First-principles data

Co1 Sb2 Zn1 (02-21) surface (P-3m1), no spin / r²SCAN / γ_surf: 0.82 J/m²
Co2 Ga1 Ti1 (Fm-3m) / r²SCAN / mean formation energy of a set of vacancies: 1.54 eV
cubic perovskite SrFeO3 (Pm-3m), double counting: following, kelvin: 600 / r2SCAN+DMFT at 600 K, paramagnetic / DMFT bandgap E_g in the PM phase: 0.0 eV / largest long-lived local moment along one axis in paramagnetic DMFT: 3.00 μ_B / largest equal-time local moment along one axis in DMFT: 3.29 μ_B; vs experiment: SrFeO3 (Pm-3m): band gap = 0.0 eV (film, ellipsometry)
Ge1 Ni4 O8 Ti1 (F-43m), element: O, face: (1 1 0) / r2SCAN+U / E_f(V_O) at the surface: 3.16 eV
FeSi26C27 (F-43m) / r²SCAN / shear modulus G: 174 GPa / E: 414 GPa
Hf1 Pd1 Te2 (Pmna) / r2SCAN+rVV10 / theoretical density: 8.53 g/cm^3 / decomposition energy ΔE_d (compound minus competing phases): 74 meV/atom / cohesion energy: 4.80 eV per atom / D(E_F): 0.23 per eV per atom
Ca1 O8 Si3 Zn1 (P-1) / r²SCAN / energy of the self-trapped hole level above the valence band maximum: 1.98 eV / E_ST(h⁺): 0.82 eV
As2 Sc3 Se1 (Immm) / r2SCAN+rVV10 / bulk modulus B: 93 GPa
Y3As2S (Immm) / r²SCAN / bulk modulus B: 86 GPa
hexagonal SrAl2O4 (P63), F in an interstitial position / r²SCAN / single-atom fluorine binding energy in the host: 1.32 eV / relaxation volume Ω_rel of an interstitial fluorine atom: -2.4 Å³ / M_tot(host cell + one F atom) − M_tot(host cell): 1 μ_B
Hf1 Pt9 Zr2 (P4/mmm) / r²SCAN / theoretical density: 18.07 g/cm^3 / decomposition energy ΔE_d (compound minus competing phases): 11 meV/atom / cohesion energy: 6.86 eV per atom / D(E_F): 0.08 per eV per atom
Ge2 Ir1 Ni1 (110) surface (Pmc21) / r²SCAN / r²SCAN adsorption energy of H2O: -0.38 eV / r²SCAN adsorption energy of NH3: -0.75 eV / H2O adsorption energy minus NH3 adsorption energy with the r2SCAN meta-GGA functional: 0.366 eV
Nb1 Se1 Ta1 (P4/nmm) / rev-vdW-DF2 / volume: 18.8 Å^3/atom
Cr1 Rh2 Sn1 (I4/mmm), neutral Cr monovacancy, Cr-rich / r²SCAN / E_form: 1.29 eV
Ca2 Mn1 O6 Ta1 (P21/m) / r2SCAN (on a learned potential's structures, which DFT didn't relax again where its forces were small, with any size correction from that potential's own relaxations) / copper interstitial migration energy along the most favorable pathway: 1.255 eV
In3AlO6 (Ia-3) / the study of doping limits (r2SCAN+rVV10, against HSE06's band edges) / p-type pinning level E_pin − E_VBM: 0.73 eV / n-type doping limit below the conduction band minimum: -0.85 eV